[r2SCAN+U] fingerite (Cu11V6O26): Λ50 (r2SCAN+U phonon BTE, 300 K) = 24.7 nm, r2SCAN+U BTE 4ph share of heat-carrying phonon scattering at T = 300 K = 12.2 %
[r2SCAN] ZnPtO3 (space group R-3, #148): computed E_gap = 2.02 eV
[r2SCAN+U] FeIn(BO3)2 (space group R-3, #148): magnetization M = 0.00 μB/atom
[rev-vdW-DF2] Nb3C2 (space group R-3m, #166): D_calc = 7.80 g/cm^3, E_compound − E_competing phases = 16 meV/atom, total DOS at the Fermi energy = 0.38 per eV per atom
[r2SCAN] Na3Ag (space group Pmmn, #59): shear modulus μ = 5 GPa, tensile modulus = 14 GPa
[Ziman's formula (on r2SCAN's electron-phonon coupling, with PBEsol's spin-orbit correction)] TaGa2 (space group Pnma, #62): temperature coefficient of the phonon-limited resistivity at 300 K (r2SCAN, with any spin-orbit correction) = 0.357 % per K
[G₀W₀@r2SCAN] GaTa4Te4Se4 (space group F-43m): reduction in band dispersion at EF by G₀W₀ corrections to r²SCAN = -8 %, G0W0 occupied bandwidth (r2SCAN starting point) = 0.18 eV, G_0W_0(r²SCAN) QP spectral weight Z at the Fermi energy = 0.651
[HSE06] Na8SnO6 (space group P6_3cm, #185): computed smallest direct band-gap energy Eg,dir = 2.67 eV
[r2SCAN] orthorhombic Ba2SiO4 (011): E_surf = 0.84 J/m^2
[r2SCAN] Ti8C2N3 (space group R-3m, #166): shear modulus μ = 116 GPa, tensile modulus = 291 GPa
[r2SCAN] Tb2RhAl3 (21-31) (space group R-3m, #166): vacuum work function = 3.38 eV
[HSE06] TaMo2O6 (space group P42/mnm): computed smallest direct band-gap energy Eg,dir = 1.17 eV
[phonons alone in PBEsol, at 300 K] Ge5Se6 (space group C2/m, #12): 300 K mean free path of conduction electrons = 2.6 nm
[HSE06] ordered Mg0.25Cd0.25Zn0.5Se (space group I-42m, #121): computed smallest direct band-gap energy Eg,dir = 2.35 eV, D_calc = 4.78 g/cm^3, E_compound − E_competing phases = 15 meV/atom
[AMSET without the carriers' screening of phonons (r2SCAN's bands fitted to HSE06's, with spin-orbit coupling)] kesterite-type Cu2ZnSiS4: electron mobility at 300 K (AMSET) = 273 cm² V⁻¹ s⁻¹, peak n-type thermoelectric power factor S²σ at 300 K from AMSET = 5.6 μW/(cm K²), n-type Seebeck coefficient S (10¹⁹ cm⁻³, 300 K, AMSET) = -177 uV/K, zT_max (n-type, 300 K, assumed κ_lat) = 0.14, electron drift mobility along the second-best axis at T = 300 K from AMSET = 328 cm² V⁻¹ s⁻¹, polar optical phonon scattering rate of electrons in the pure crystal at 300 K = 16.3 per ps
[r2SCAN] In4Sb2Se9 (space group P-3c1, #165): r2SCAN phonon thermal conductivity in the a direction at 300 K from Boltzmann transport theory = 0.74 W/mK, b-axis lattice thermal conductivity at 300 K from the Boltzmann transport equation with r2SCAN = 0.74 W/mK, c-axis lattice thermal conductivity at 300 K from the Boltzmann transport equation with r2SCAN = 0.90 W/mK, mean free path above which phonons carry half of the heat at 300 K (Boltzmann transport, r²SCAN) = 11.3 nm, mean κ_lat at 300 K with no phonon–isotope scattering (r2SCAN phonon BTE) = 0.80 W/mK, four-phonon contribution to the total scattering rate of heat-carrying phonons at 300 K (BTE, r2SCAN) = 10.3 %
[r2SCAN] Y3Ru2Cu (space group P4/mmm, #123): shear modulus μ = 42 GPa, tensile modulus = 110 GPa
[Meep, on r2SCAN] SrZnSb2 (space group Pnma, #62): polarization extinction ratio (PER) of the wire grid at 365 nm = 35.3 dB, optical transmission through the wire-grid polarizer (WGP) at 365 nm = 64 %
[G0W0 with the Bethe-Salpeter equation (from r2SCAN)] Rb3ThF7 (space group Cm, #8): computed optical bandgap at the G0W0/BSE level = 8.74 eV, lowest zero-momentum exciton energy EX (G0W0/BSE) = 8.76 eV, computed exciton binding energy Eb accounted for in the optical band gap = 1.46 eV
[r2SCAN] ordered Mg0.5Zn0.5Al (space group Cmcm, #63): magnetization M = 0.00 μB/atom
[r2SCAN+U+rVV10] Cu2CdO4 (space group I4_1/a, #88): ΔEf = -0.86 eV/atom
[r2SCAN] UMn (space group I2_13, #199): D_calc = 13.87 g/cm^3, E_compound − E_competing phases = 208 meV/atom, crystal binding energy relative to isolated atoms = 4.25 eV/atom, total DOS at the Fermi energy = 1.42 per eV per atom
[r2SCAN+rVV10] SnTaS2 (space group P63/mmc): V/N = 20.7 Å^3/atom; vs experiment: volume = 20.49 Å³/atom (diffraction)
[perturbation theory (r2SCAN)] kyawthuite (BiSbO4) (space group C2/c): electronic contribution to the dielectric constant as entered in AMSET = 5.0
[r2SCAN+rVV10] AgHg2BSe4 (102) (space group I-4, #82): E_surf = 0.31 J/m^2
[r2SCAN] CuCd3 (space group P4_2/mnm, #136): D_calc = 8.30 g/cm^3, E_compound − E_competing phases = 10 meV/atom, crystal binding energy relative to isolated atoms = 1.77 eV/atom, total DOS at the Fermi energy = 0.28 per eV per atom
[r2SCAN] LaY3Pt3Ag (space group Pmm2, #25): computed E_gap = 0.00 eV
[r2SCAN] Fe7Ni2 (space group P-3m1, #164): incompressibility = 186 GPa
[r2SCAN] AgZn2AlSe4 (space group I-42m): logarithmic average phonon frequency ω_log at 0.1 holes per atom in r2SCAN = 8.8 meV
[r2SCAN] Sc3GeN2 (space group C2/m, #12): D_calc = 4.29 g/cm^3, E_compound − E_competing phases = 273 meV/atom, crystal binding energy relative to isolated atoms = 5.74 eV/atom, total DOS at the Fermi energy = 0.31 per eV per atom
[r2SCAN] Nb2Ru3Zn (space group P-3m1, #164): shear modulus μ = 108 GPa, tensile modulus = 282 GPa
[r2SCAN] Nd2Mo4O15 (space group P-1), (100) surface (remark: perhaps lowered by a distortion): E_surf = 0.44 J/m^2